compound; space group; case; method; remark; result; experiment
FrLiHgTe2; I-4m2, tetragonal; -; mBEEF; -; atomic volume 35.6 Å³ per atom; -
WAu; Cmme; on the lattice of NbAu; DFT (r2SCAN); -; lowest optical phonon frequency at Γ (imaginary shown as negative) -82.43 1/cm; -
3R-CuAlO2; -; under uniaxial strain of -2% in the [0001] direction; rigid-ion Morse (force field); -; atomic volume 9.7 Å³ per atom; unstrained CuAlO2 (R-3m): volume 10.04 Å³/atom (diffraction)
RbErTe2; R-3m, rhombohedral; -; hybrid DFT (HSE06); -; net magnetic moment μ 0.75 μ_B/atom; -
GaAl2P2As; P3m1; -; hybrid DFT (HSE06); -; calculated band gap 2.11 eV; -
In4SnPb3; C222, orthorhombic; -; hybrid DFT (HSE06); -; calculated band gap 0.00 eV; -
BaNi2Cd; R-3m, rhombohedral; -; PET-OMat-S (machine-learned potential); -; "VRH shear modulus G 18.42 GPa; modulus of elasticity (Hill average) 49.52 GPa; elastic modulus C11 108.5 GPa; elastic modulus C12 71.27 GPa; elastic modulus C13 18.09 GPa; elastic modulus C33 74.26 GPa"; -
Ti3AlCN; P-3m1, trigonal; -; DFT (PBEsol); -; "electronic density of states near the Fermi level (within about 0.4 eV) 0.400 states/eV per atom; VRH shear modulus G 135.3 GPa; modulus of elasticity (Hill average) 323.2 GPa; elastic modulus C11 364.5 GPa; elastic modulus C12 75.42 GPa; elastic modulus C13 97.90 GPa"; "Ti3AlCN (312 MAX phase, P63/mmc): shear modulus 137 GPa; Ti3AlCN (alloy, P63/mmc): Young's modulus 330 GPa (300 K, resonant ultrasound spectroscopy)"
Na2GeClBr3; Immm, orthorhombic; -; DFT (PBEsol); -; atomic volume 29.7 Å³ per atom; -
Sr8RuIr3; Pm-3m; +2% uniaxial strain along [111], other dimensions held; HISS; -; "electronic density of states near the Fermi level (within about 0.4 eV) 0.596 states/eV per atom; strain energy 1.673 meV/atom; σ_uniaxial (tensile > 0) 0.870 GPa"; -
GaCoF6; R-3, rhombohedral; -; DFT (PBEsol); -; "electronic density of states near the Fermi level (within about 0.2 eV) 0.758 states/eV per atom; spin polarization near E_F -100 %; VRH shear modulus G 39.38 GPa; modulus of elasticity (Hill average) 85.75 GPa; elastic modulus C11 74.79 GPa; elastic modulus C12 -15.48 GPa"; -
rock-salt ZrN; -; sheared by +6.75% between the [001] and [110] axes; rSCAN; doubtful; strain energy 20.05 meV/atom; -
Rb2NbSeCl5; I4mm, tetragonal; under 6 GPa pressure; PBEsol+DMFT; -; calculated band gap 1.17 eV; -
MgScCuPt; P4mm, tetragonal; -; rSCAN; doubtful; avg. Fermi velocity v_F 5.889 10⁵ m/s; -
Pt2SeS; Fmmm; -; HISS; -; calculated band gap 2.00 eV; -
ScInW2O8; P-3m1, trigonal; under 4 GPa pressure; hybrid DFT (HSE06); -; calculated minimum direct band gap 3.706 eV; -
As3PS6; Pm, monoclinic; -; r²SCAN+D3(BJ); without LO-TO splitting; highest Γ-point phonon frequency 452 1/cm; -
Cs3RbS2; P-4m2; at 1 GPa; hybrid DFT (HSE06); -; calculated band gap 2.86 eV; -
In2Ga2AlAs3P2; Cm, monoclinic; -; r²SCAN+D3(BJ); -; calculated band gap 1.21 eV; -
Ti2RhPtIn2; P-6m2, hexagonal; -; DFT-LDA; -; E_f -0.57 eV/atom; -
half-Heusler TiPtGe; F-43m, cubic; biaxially strained by +1.6% in the (001) plane; DFT (PBEsol); -; calculated band gap 0.78 eV; -
Pb2Sn2Se2STe; Cm, monoclinic; -; r²SCAN+rVV10; -; atomic volume 28.5 Å³ per atom; -
In3Ga3Al2Sb8; R3m, rhombohedral; -; DFT (r2SCAN); -; "lowest optical phonon frequency at Γ (imaginary shown as negative) 21.59 1/cm; mean κ_lat (T = 300 K) 11.77 W/(m·K); κ_L perpendicular to c at 300 K 13.73 W/(m·K); c-axis lattice thermal conductivity at 300 K 7.835 W/(m·K); average lattice thermal conductivity of the isotopically pure crystal at 300 K 11.91 W/(m·K)"; -
SnGe5N8; Pm, monoclinic; -; DFT-LDA; -; m_e* 0.26 m₀; -
Fr2Na3Cl5; C2/m, monoclinic; -; OFR2; -; E_f -1.94 eV/atom; -
GaBP2; R3m; -; optPBE-vdW; -; directionally averaged hole effective mass (harmonic mean) 0.263 m₀; -
WMoIrCo; Pmmm, orthorhombic; -; hybrid DFT (HSE06); doubtful: a missing or small moment may come from starting with too little spin, or none; lowest optical phonon frequency at Γ (imaginary shown as negative) 122.6 1/cm; -
WMoRu3Ir3; Amm2; -; DFT (PBEsol); -; "electronic density of states near the Fermi level (within about 0.2 eV) 0.537 states/eV per atom; VRH shear modulus G 222.3 GPa; modulus of elasticity (Hill average) 553.4 GPa; Poisson's ratio ν_H in the Hill approximation 0.245; polycrystalline longitudinal sound velocity 6.186 km s⁻¹; transverse elastic wave velocity in the polycrystal 3.597 km s⁻¹"; -
KAsF4; C2; -; DFT (PBEsol); -; θ_D from the mean sound velocity 201.0 K; -
BeCa3O4; I-42m, tetragonal; -; r²SCAN+D3(BJ); doubtful; directionally averaged hole effective mass (harmonic mean) 5.266 m₀; -
B2 PdAl; Pm-3m; +2.4% biaxial strain in the (001) plane; DFT (r2SCAN); -; "electronic density of states near the Fermi level (within about 0.2 eV) 0.308 states/eV per atom; avg. Fermi velocity v_F 10.77 10⁵ m/s"; -
N2Se3O2; C2/c; -; r²SCAN+D3(BJ); without LO-TO splitting; highest Γ-point phonon frequency 930 1/cm; -